Computed values

At the hybrid DFT (HSE06) level, Be2SiO4 (R-3) shows a volume per atom of 9 Å³/atom. Measurements on Be2SiO4 (R-3) find a volume of 8.85 Å³/atom (diffraction).
According to DFT-PBE, Tb3Ni13B2 (P6/mmm, No. 191) has a formation energy from the elements of -0.4 eV atom⁻¹.
According to r2SCAN+U+rVV10, Co2(AsO4)F (I41/amd) has a volume per atom of 12 Å³/atom.
According to DFT (r2SCAN), ordered CoIn0.2Ga0.8 (P4/mmm, No. 123) has a D_calc of 9.26 g cm⁻³, an E_coh of 3.84 eV atom⁻¹ and a density of states at the Fermi level of 0.337 per eV per atom.
At the DFT-PBE level, Sr2Ru3O10 (C2/m) shows a formation energy from the elements of -1.5 eV atom⁻¹.
At the r2SCAN+rVV10 level, post-aragonite strontium carbonate shows a D_calc of 4.31 g cm⁻³ and an E_coh of 6.07 eV atom⁻¹. Measurements on SrCO3 (strontianite, Pnma) find a density of 3.7 g/cm³.
At the r2SCAN+U level, Ca4Mn3SnO12 (P21/c, No. 14) shows a D_calc of 4.84 g cm⁻³.
According to DFT-PBE, Rb2SiS3 (C2/m, No. 12) has a D_calc of 2.61 g cm⁻³, an energy relative to competing phases of -291 meV/atom and an E_coh of 3.69 eV atom⁻¹.
At the DFT (r2SCAN) level, KScIr4P4 (P4/mmm, No. 123) shows a formation energy from the elements of -0.8 eV atom⁻¹.
According to DFT (r2SCAN), EuMn2GeSi (I4mm) has a volume per atom of 19 Å³/atom.
At the r2SCAN+rVV10 level, Ag2HgO2 (P41212, No. 92) shows a modulus of rigidity (G) of 16 GPa and a Young modulus of 43 GPa.
At the DFT (r2SCAN) level, Ca2CdPb (Fm-3m, No. 225) shows a volume per atom of 29 Å³/atom.
At the DFT-PBE level, LaCu3Fe4O12 (Im-3, No. 204) shows a formation energy from the elements of -1.3 eV atom⁻¹.
According to r2SCAN+D3, ZnSc2S4 thiospinel has a volume per atom of 20 Å³/atom.
At the r2SCAN+rVV10 level, RbCu2F6 (I41/amd, No. 141) shows a current spin polarization along the optimal direction of 98 %, a maximal altermagnetic spin-splitting energy of 0.54 eV, a mean altermagnetic band splitting of 0.184 eV and an energy of the lowest non-altermagnetic order relative to the lowest altermagnetic order of 9.1 meV per magnetic atom.
At the DFT-PBE level, Be2Al2O5 (C2/m, No. 12) shows a volume per atom of 8 Å³/atom.
At the DFT (r2SCAN) level, LiCu3O4 (P-1, No. 2) shows a D_calc of 5.50 g cm⁻³, an energy relative to competing phases of 34 meV/atom, an E_coh of 4.07 eV atom⁻¹ and a density of states at the Fermi level of 0.30 per eV per atom.
At the DFT-PBE level, AlHfTaO6 (Fdd2) shows a D_calc of 7.07 g cm⁻³ and an E_coh of 7.14 eV atom⁻¹.
At the DFT (r2SCAN) level, Ba2LuF7 (P-1, No. 2) shows a volume per atom of 17 Å³/atom.
According to DFT (r2SCAN), WRe2B6 (Cmcm) has a formation energy from the elements of -0.4 eV atom⁻¹.
According to PBEsol+DMFT at 600 K with a fixed double counting, Ta3Mn8Al5 (I4/mmm) (double counting: fixed, kelvin: 600) has a magnetic-ion contribution to the states at the poorer edge of the DMFT gap (0 if there is no gap or a wide band sets it) of 0.0 %.
At the PBE linear response, Monte Carlo level, Mn3Ni8Cu2Ga3 (Pmmm, No. 47) (transition: Curie) shows a Curie temperature from linear-response exchange parameters of 441 K.
According to hybrid DFT (HSE06), CsMg2F5 (Imma, No. 74) has a computed minimum direct energy gap of 7.09 eV.
According to DFT (r2SCAN), LaPtGe (Pnma) has a D_calc of 10.31 g cm⁻³, an energy relative to competing phases of 62 meV/atom, an E_coh of 5.64 eV atom⁻¹ and a density of states at the Fermi level of 0.76 per eV per atom.
According to r2SCANh, Y2O2Se (I4/mmm) has a computed E_gap of 3.2 eV.
At the r2SCAN+rVV10 level, RbBePO4 (rubidium beryllium phosphate) (P63, No. 173) shows a D_calc of 3.49 g cm⁻³, an energy relative to competing phases of 28 meV/atom and an E_coh of 5.52 eV atom⁻¹.
According to DFT (r2SCAN), K4Cu5O10 (Fmmm, No. 69) has a largest atomic magnetic moment of 0.08 μB, a μ_0M of 0.04 T, a magnitude of the spin polarisation of the Fermi-level density of states of 98 % and a lowest energy among non-FM spin configurations, referenced to FM of 8 meV per magnetic atom.
According to HSE06+D3, CsWOF5 (Imm2) has a computed minimum direct energy gap of 6.26 eV, a D_calc of 3.77 g cm⁻³ and an energy relative to competing phases of 63 meV/atom.
According to DFT-PBE, antiperovskite Na3OCl has a total magnetic moment per atom of 0.0 μB/atom.
At the hybrid DFT (HSE06) level, KAg2SbS4 (I-42m, No. 121) shows a computed minimum direct energy gap of 2.07 eV.
At the DFT-PBE level, Li10Be2O7 (P-1, No. 2) shows a volume per atom of 8 Å³/atom.
According to r2SCAN+rVV10, CuSO4·H2O (C2/c) has a current spin polarization along the optimal direction of 0.0 %, a maximal altermagnetic spin-splitting energy of 0.00 eV, a mean altermagnetic band splitting of 0.000 eV and an energy of the lowest non-altermagnetic order relative to the lowest altermagnetic order of -0.9 meV per magnetic atom.